First-principles data

Calculations on B2 TiOs (Pm-3m) with PBEsol+SOC yield a formation energy of -0.69 eV per atom. Calculations on trigonal GaBP2 (P3m1) (under 3 GPa pressure) with GGA-PBEsol yield a change in volume of -2.541 %. Calculations on rhombohedral Sc4C3 (R-3m) with PET-OMat-S+D3(BJ) (machine-learned potential) yield a shear modulus (Hill average) of 38.87 GPa, a Young's modulus (Hill average) of 105.4 GPa, an elastic constant C11 of 172.0 GPa, an elastic constant C12 of 112.5 GPa, an elastic constant C13 of 86.44 GPa and an elastic constant C33 of 179.3 GPa. With GGA-PBE, we obtain for monoclinic MgZn3Se4 (Cm) a formation energy of -0.84 eV per atom. Calculations on cubic Nb3V (Fm-3m) with BLYP yield a volume of 17.7 Å³ per atom. With MS2, we obtain for tetragonal InScN2 (P-4m2) (constrained to the InGaN2 lattice) an electron effective mass of 0.28 electron masses. Calculations on rock-salt ScP (Fm-3m) with GGA-PBE yield a formation energy of -1.58 eV per atom. Measurements on it find a formation enthalpy of -343 kJ/mol (298 K, Knudsen effusion at 1767-2209 K). With GGA-PBEsol, we obtain for TiNb2N3 (P-6m2) a resistivity times mean free path, ρλ (in the basal plane) of 14.32 10⁻¹⁶ Ω m², a resistivity times mean free path, ρλ (along c) of 109.5 10⁻¹⁶ Ω m², a Poisson's ratio (Hill average) of 0.237, a longitudinal speed of sound in a polycrystal of 8.855 km/s, a transverse speed of sound in a polycrystal of 5.199 km/s and an elastic Debye temperature of 789.0 K. Calculations on trigonal ZnSiN2 (P3m1) with GGA-PBEsol yield an electron effective mass of 0.24 electron masses. With r²SCAN, we obtain for phi-AgIn2 (I4/mcm) (at 4 GPa) a volume of 21.2 Å³ per atom. When AgIn2 (I4/mcm) at ambient pressure is measured, the volume is 22.17 Å³/atom (diffraction). Calculations on zinc-blende GaAs (F-43m) with GGA-PBEsol yield a volume of 22.7 Å³ per atom. In the lab, GaAs (F-43m) shows a volume of 22.59 Å³/atom (diffraction). Calculations on tetragonal Al2PSb (P-4m2) (uniaxial strain ∥ [110]: +2.4%, transverse dimensions constant) with PBE0 yield a computed smallest direct gap of 1.851 eV. With GGA-PBEsol, we obtain for WC-type NbN (P-6m2) (-1% uniaxial strain along [11-20]) a lattice constant c of 2.860 Å, a density of 8.377 g/cm³, a mean distance to the nearest neighbour of 2.210 Å, a shortest distance from Nb to its first shell of neighbours of 2.210 Å, a longest distance from Nb to its first shell of neighbours of 2.219 Å and a mean transverse strain of 0.227 %. Measurements on unstrained NbN (WC type, P-6m2) find a = 2.95, c = 2.772 Å (N-deficient, NbN0.80-NbN0.90). Measurements on unstrained NbN (δ, cubic, B1 (rock-salt), Fm-3m) find a density of 8.47 g/cm³ (calculated from X-ray lattice constants). Calculations on trigonal ZrSiC2 (P3m1) with GGA-PBE yield a hole mass (harmonic mean over directions) of 0.377 m_e. With GGA-PBEsol, we obtain for hcp Mg (P63/mmc) a lattice constant a of 3.182 Å, a lattice constant c of 5.139 Å, a density of 1.792 g/cm³ and a mean distance to the nearest neighbour of 3.159 Å. When Mg (P63/mmc) is measured, a = 3.21, c = 5.21 Å (hcp, 298 K) and the density is 1.75 g/cm³ (hexagonal, 293 K). With GGA-PBEsol, we obtain for AlB2-type ScB2 (P6/mmm) (strained +2.25% in shear between [11-20] and [1-100]) an electron-phonon coupling constant λ of 0.305 and an electrons' mean free path at 300 K of 13.73 nm. With GGA-PBEsol, we obtain for rocksalt SrO ((001) in-plane biaxial strain of +0.75%) a lowest optical phonon at the zone centre (negative if imaginary) of 187.7 cm⁻¹. Calculations on tetragonal SnSiO4 (I-4) with GGA-PBE yield a computed smallest direct gap of 3.400 eV. With WC, we obtain for Pb2CdTe3 (P-3m1) a lowest optical phonon at the zone centre (negative if imaginary) of 51.02 cm⁻¹. Calculations on rocksalt HfN (Fm-3m) with GGA-PBE yield a density of states within about 0.2 eV of the Fermi level of 0.302 states/eV per atom and a mean Fermi velocity of 10.97 10⁵ m/s. Calculations on Ge3Si (P-4m2) (+1.5% biaxial strain in the (001) plane) with GGA-PBE yield a volume of 23.4 Å³ per atom. Calculations on Li2AgIn (F-43m) with LDA yield a density of states within about 0.2 eV of the Fermi level of 0.309 states/eV per atom and a mean Fermi velocity of 10.58 10⁵ m/s. Calculations on rock-salt PbSe (Fm-3m) with GGA-PBE yield a volume of 29.9 Å³ per atom. Measurements on it find a volume of 28.71 Å³/atom (diffraction). Calculations on tetragonal SnGe4Pb (I-4m2) with PET-OMAD-S (machine-learned potential) yield a bulk modulus of 49 GPa.